Calculated properties

Within DFT (PBE), a (100)-oriented monoclinic Hf₅ZrN₆ surface in C2/m (4.8 Å film) is found to have a density of states within about 0.2 eV of the Fermi level of 0.654 states/eV per atom.
Within DFT (PBE), a (100)-oriented orthorhombic HfSi₂ surface in Fddd (3.8 Å film) is found to have a density of states within about 0.2 eV of the Fermi level of 0.555 states/eV per atom.
In experiments on FePd (P4/mmm), the ordered moment is 3.01 μB (for Fe, extrapolated from room temperature to 0 K, by neutron diffraction). Within DFT (PBE), L10 FePd in P4/mmm is found to have a density of states within about 0.2 eV of the Fermi level of 0.616 states/eV per atom, a mean Fermi velocity of 4.799 10⁵ m/s, a spin polarisation near the Fermi level of -57.44 % and a largest spin moment on one atom of 2.918 μB.
Within PBE+D3(BJ), monoclinic ZrSnSe₄ in C2/m is found to have a density of states within about 0.2 eV of the Fermi level of 0.247 states/eV per atom.